HISS+SOC gives monoclinic ordered FrBr₀.₄I₀.₆ (C2/m, No. 12) a calculated VBM–CBM gap of 4.46 eV. PBEsol gives the (0001) surface of rhombohedral Cr₃Fe (R3̄m, No. 166) (thickness t = 5.6 Å) (remark: doubtful) an average DOS within approximately ±0.2 eV of the Fermi level of 1.120 states/eV per atom, a spin polarization near the Fermi level of 19.91 % and a maximum local spin moment of 2.319 μB. r2SCAN predicts that trigonal PtB (P3̄m1, No. 164) has an average DOS within approximately ±0.2 eV of the Fermi level of 0.088 states/eV per atom. HSE06 gives Si substituting for Hg in β-HgS (F-43m) (1 in 27) (remark: doubtful: it includes the strain energy of another functional's geometry) a substitution energy E_sub of -0.06 eV. rMS-RPBEl gives rhombohedral MgLa₂FeSe₆ (R3̄, No. 148) an average DOS within approximately ±0.4 eV of the Fermi level of 0.509 states/eV per atom, a spin polarization near the Fermi level of -61.57 % and a maximum local spin moment of 1.246 μB. r2SCAN gives the (010) surface of orthorhombic W₇Ag (Cmmm, No. 65) (thickness t = 4.4 Å) an average DOS within approximately ±0.2 eV of the Fermi level of 0.774 states/eV per atom. vdW-DF3-opt1 gives a neutral B vacancy (8-fold site) in orthorhombic ScMoB₂ (Amm2, No. 38) (28-atom supercell) an average DOS within approximately ±0.4 eV of the Fermi level of 0.490 states/eV per atom. PBEsol+DMFT predicts that tetragonal CaCo₂N₂ (I4/mcm, No. 140) has a calculated VBM–CBM gap of 0.00 eV. HSE06 predicts that the (112̄0) surface of rhombohedral V₂CS (R3̄m, No. 166) (thickness t = 9.1 Å) has a calculated VBM–CBM gap of 0.00 eV. r2SCAN predicts that triclinic BaSrCu₂O₃ (P1̄, No. 2) has an enthalpy of formation of -1.87 eV per atom. r2SCAN gives Y4Mg6SiGe3 (P1) a V/N of 22.5 Å³ per atom. rSCAN predicts that monoclinic ordered Sn₀.₂₅Ge₀.₇₅Se₀.₇₅Te₀.₂₅ (Cm, No. 8) (remark: doubtful) has a conduction-band effective mass of 0.24 m0. BEEF-vdW gives neutral antisite Mn on the Rh sublattice in tetragonal Mn₂IrRhCo₂Al₂ (P4̄m2, No. 115) (32-atom supercell, referenced to the pure elements) (remark: doubtful: it includes the strain energy of another functional's geometry) an energy of formation of 0.69 eV. DD-RSH-CAM predicts that S at the Cl position in orthorhombic CrFCl₂ (Immm, No. 71) (1 out of 16) has a calculated widest band gap in the vicinity of the Fermi level of 3.713 eV, a calculated energy of the lowest unoccupied state relative to the highest occupied state of 3.713 eV, a net magnetic moment of the simulation cell (spin only) of 1 μB and a maximum local spin moment of 2.652 μB. TM gives the (101̄0) surface of trigonal CrFe₃Sb₄ (P3̄m1, No. 164) (thickness t = 6.8 Å) an electron work function of 4.56 eV. In the lab, Sb2Se3 (Pnma) shows a volume of 26.92 Å³/atom (diffraction). rev-vdW-DF2 gives Sb2Se3 (C2/m) a V/N of 27.1 Å³ per atom. r2SCAN gives tetragonal LaPdMnGe₂ (I4̄m2, No. 119) (remark: doubtful: it includes the strain energy of another functional's geometry) an enthalpy of formation of -0.80 eV per atom. PBEsol gives Sn at the Al position (3-fold site) in hexagonal Ba₂Al (P6̄2m, No. 189) (dopant: Sn, 11.1%) an average DOS within approximately ±0.4 eV of the Fermi level of 1.120 states/eV per atom. HISS gives a neutral Zn vacancy (site 1 of 2) in orthorhombic Zr₅Zn₂Sn (Fmmm, No. 69) (32-atom supercell) an average DOS within approximately ±0.4 eV of the Fermi level of 0.898 states/eV per atom. HSE06 predicts that Ge at the Si position (5-fold site) in tetragonal SrPdSi₃ (I4mm, No. 107) (1 out of 27) has an average DOS within approximately ±0.4 eV of the Fermi level of 0.280 states/eV per atom. r2SCAN+D3(BJ) gives tetragonal SrIn₆Ga₂ (P4/mmm, No. 123) an average DOS within approximately ±0.4 eV of the Fermi level of 0.410 states/eV per atom. r2SCAN predicts that Li at the Zn position (site 2 of 3) in orthorhombic Sr₂Au₃Zn₄Al (C222, No. 21) (1 out of 12) has a length of lattice vector a of 6.097 angstrom, a lattice constant b of 6.084 angstrom, a lattice constant c of 11.28 angstrom, an average distance from the dopant site to its 4 nearest neighbors of 2.673 angstrom and a volumetric strain based on volume per atom of 0.154 %. When Ba2LaRuO6 (P-1) is measured, the ordered moment is 1.96 μB (powder, for Ru, neutron diffraction). HSE06 gives rhombohedral Ba₂LaRuO₆ (R3̄, No. 148) (remark: not the ground state) a calculated widest band gap in the vicinity of the Fermi level of 2.253 eV, a calculated energy of the lowest unoccupied state relative to the highest occupied state of 2.253 eV and a maximum local spin moment of 2.200 μB. HSE06 predicts that Zr at the Nb position (site 2 of 2) in tetragonal ordered Ta₀.₅Nb₂.₅Ir (P4̄m2, No. 115) (1 out of 20) has a substitution energy E_sub of 0.06 eV.